Calculated properties

InAlO2 (R-3m), on the lattice of AgAlO2; PBEsol; density of states within about 0.2 eV of the Fermi energy: 0.103 states/eV per atom
Cu2NbSbO6 (R-3); SevenNet-0 (machine-learned potential); cell volume per atom: 12 Å³ per atom
Zr3Cl4F2, sheet, +1.5% uniaxial strain in its plane, at right angles to a shortest lattice vector, other dimensions held; PBEsol (remark: doubtful); average electron effective mass: 1.14 mₑ
V3Se4 (C2/m), spin polarisation off; PBEsol; cell volume per atom: 17 Å³ per atom [observed: V3Se4 (C2/m): volume 18.24 Å³/atom (diffraction)]
NiCo2Si2 (P3m1); MACE-MPA-0 (machine-learned potential); cell volume per atom: 12 Å³ per atom
Cs2NaGaF6 (Fm-3m); PBE; a-axis lattice constant: 8.857 Å; D_calc: 4.518 g/cm³; average nearest-neighbor distance ⟨d_NN⟩: 2.250 Å
NiCoSi (Pnma); LAK (remark: doubtful: the average over energy may be far from the value at the Fermi level itself, and can even change the other way); density of states within about 0.4 eV of the Fermi energy: 0.658 states/eV per atom
Pb2Zn2S3Te (P3m1); HSE06; calculated band gap E_g: 1.4 eV
bismuth selenobromide (Pnma), ε_[100] = +0.8%, uniaxial; HSE06@PBE; calculated E_g (direct): 2.305 eV [observed: BiSeBr (Pnma): smallest direct gap 1.54 eV (film, room-temperature photoluminescence peak)]
hcp vanadium (P63/mmc); AM05; calculated band gap E_g: 0.0 eV [observed: V (Im-3m): band gap 0 eV (a metal, no gap)]
L12 PdAu3 (Pm-3m), +3% uniaxial strain along [001]; PBEsol; density of states within about 0.2 eV of the Fermi energy: 0.332 states/eV per atom; strain energy per atom: 2.716 meV per atom; stress along the uniaxial loading direction (positive for tension): 1.800 GPa
WMoS4 (R3m), ε_[1-100] = +1.5%, uniaxial; GFN1-xTB (tight binding) (remark: doubtful: it relaxed to a cell whose proportions differ from the given one's by over 8%); cell volume per atom: 17 Å³ per atom
wurtzite gallium phosphide (P63mc), +3% (11-20) biaxial strain; PBE+D3(BJ); strain energy per atom: 20.19 meV per atom; half-trace of the in-plane stress tensor (compression negative): 5.104 GPa
CrPtSe2 (P-3m1); PBE; net spin moment: 0.7 Bohr magnetons per atom
zirconium germanate (I-4m2), +4.5% (110) biaxial strain; r2SCAN; calculated E_g (direct): 3.289 eV
Cs2FeS2 (Ibam); revPBE; maximum spin magnetic moment on a single atom: 3.357 μB
YGaAlN3 (Imm2), +2.4% (001) biaxial strain; PBEsol; cell volume per atom: 11 Å³ per atom
In2GaAlO6 (Cm), +1% (001) biaxial strain; HSE06+D4; calculated E_g (direct): 2.954 eV
iridium; r2SCAN; elastic stiffness c44: 274.9 GPa [observed: C44 256 GPa (fcc, 298 K)]
PbMn2SeTe2 (Imm2), same cell size and shape as PbMg2SeTe2; r2SCAN; harmonic mean of the directional hole effective masses: 0.526 mₑ; maximum spin magnetic moment on a single atom: 4.467 μB
antifluorite lithium selenide; PBE; ε_s: 8
NbPdSi2 (P21/m), 6 GPa; PBEsol; a-axis lattice constant: 4.807 Å; unit cell dimension b: 3.428 Å; c-axis length: 7.015 Å; D_calc: 7.346 g/cm³; average nearest-neighbor distance ⟨d_NN⟩: 2.395 Å; mean bond length between the Nb site and its 7 nearest neighbours: 2.623 Å
vanadium diselenide, 2D form, +2.4% in-plane biaxial strain; PBEsol (remark: not the ground state; doubtful); density of states within about 0.2 eV of the Fermi energy: 0.562 states/eV per atom
CrFeCo2N4 (Cm); LDA (remark: doubtful: it includes the strain energy of another functional's geometry); formation energy per atom: -0.7 eV/atom